Calculated properties

- AuInNi in #216: WC electronic density of states near the Fermi level (within about 0.2 eV) 0.546 states/eV per atom, mean Fermi speed 7.387 10⁵ m/s
- NiAs-type SeTi, (11-20)-plane biaxial strain: +2%, cell clamped out of plane: hybrid DFT (HSE06) electronic density of states near the Fermi level (within about 0.2 eV) 0.335 states/eV per atom, E_strain 12.00 meV per atom, avg. in-plane stress (+ = tension) 5.738 GPa
- AsBeNa in #129: DFT (r2SCAN) volume 17.2 A^3/atom [lab value: AsBeNa (P63/mmc): volume 18.85 Å³/atom (diffraction)]
- Cd3MnTe4 in #215: PET-OMat-S (machine-learned potential) (remark: not the ground state) volume 35.0 A^3/atom
- Co4Cr3Ge2 in #164: HISS (remark: doubtful: the cell isn't fully relaxed) magnetic moment per atom 2.14 μB/atom
- Pt5Sn in P-62m: PET-OMat-S (machine-learned potential) polycrystalline shear modulus in the Voigt-Reuss-Hill approximation 31.72 GPa, aggregate Young's modulus Y (VRH) 90.40 GPa, C11 246.8 GPa, C12 200.2 GPa, C13 158.8 GPa, C33 276.1 GPa
- LaRh2Si2C in I4/mmm, on the lattice of LaRh2Si2N: DFT (r2SCAN) (remark: without LO-TO splitting) highest-frequency Γ mode without LO–TO splitting 1124 cm^-1
- Hf3SiO8 in P-43m: DFT (r2SCAN) (remark: without LO-TO splitting) highest-frequency Γ mode without LO–TO splitting 836 cm^-1
- AgCa2 in #140: hybrid DFT (HSE06) electronic density of states near the Fermi level (within about 0.4 eV) 0.612 states/eV per atom
- CaFeO4 in #88: AM05 magnetic moment per atom 0.00 μB/atom
- BaCdOTe in #186: hybrid DFT (HSE06) calculated lowest direct bandgap 2.500 eV
- Ca4F4STe in #12: hybrid DFT (HSE06) calculated lowest direct bandgap 3.135 eV